DFT results

At the CHGNet 0.3.0 (machine-learned potential) level, anti-ThCr2Si2-type BiGd₂O₂ (under biaxial strain of -2% in the (001) plane) shows a volume per atom of 20.5 A^3/atom. At the PET-OMat-S (machine-learned potential) level, ordered HgS₀.₄Se₀.₂Te₀.₄ in #160 shows a volume per atom of 31.6 A^3/atom. At the SevenNet-l3i5 (machine-learned potential) level, PtBa₂O₄ in #55 shows a volume per atom of 17.3 A^3/atom. At the MACE-MPA-0 (machine-learned potential) level, Ta₂B in #160 (remark: doubtful: it relaxed to a cell whose proportions differ from the given one's by over 8%) shows a volume per atom of 14.2 A^3/atom. In experiments on Ta2B (I4/mcm), the volume is 13.56 Å³/atom (diffraction). According to r²SCAN, ordered Cd₀.₇₅Hg₀.₂₅S₀.₅Se₀.₅ in #160 (under biaxial strain of +1% in the (10-10) plane) has a volume per atom of 27.5 A^3/atom. According to r2SCAN+SOC, NaScSTe in Cc has a volume per atom of 25.8 A^3/atom. According to PET-OMat-S+D3(BJ) (machine-learned potential), Li₆Br₂ICl₃ in #1 has a volume per atom of 22.7 A^3/atom. At the r²SCAN level, InAgCsFrCl₆ in #216 shows a volume per atom of 29.3 A^3/atom.